| crystal | symmetry | observed | method | remark | result |
|---|---|---|---|---|---|
| tetragonal Ge₃Pb | P4̄m2 | - | PBEsol | - | C33 78.51 GPa; C44 37.11 GPa; VRH Poisson's ratio 0.269; polycrystalline longitudinal sound velocity 3.708 km s⁻¹; isotropic aggregate V_S 2.085 km s⁻¹; Debye temperature (elastic) 230.3 K |
| La3Pd4Cu4 | Immm | - | SevenNet-0 (machine-learned potential) | - | E_form -0.53 eV per atom |
| hexagonal BaInP | P6₃/mmc | - | PBEsol | - | mean atomic volume 28.5 A^3/atom |
| orthorhombic CN₂Nb₂W₂ | Imm2 | - | r2SCAN | - | E_form -0.51 eV per atom |
| monoclinic HgI₂Mn | C2/m | - | HLE17 | - | largest local spin magnetic moment μ_spin 4.511 μB |
| monoclinic SiO₂ (silica) | Cc | volume 14.65 Å³/atom (diffraction) | r2SCAN | - | mean atomic volume 15.1 A^3/atom |
| trigonal SSe₄Sn₆Te | P3m1 | - | r2SCAN | doubtful: the gap is so narrow that the bands may be inverted | electron effective mass m* 0.12 m_e |
| monoclinic Ca₈Ni₃Pb | Pm | - | r2SCAN | - | N(E) within ~0.4 eV of E_F 0.802 states/eV per atom |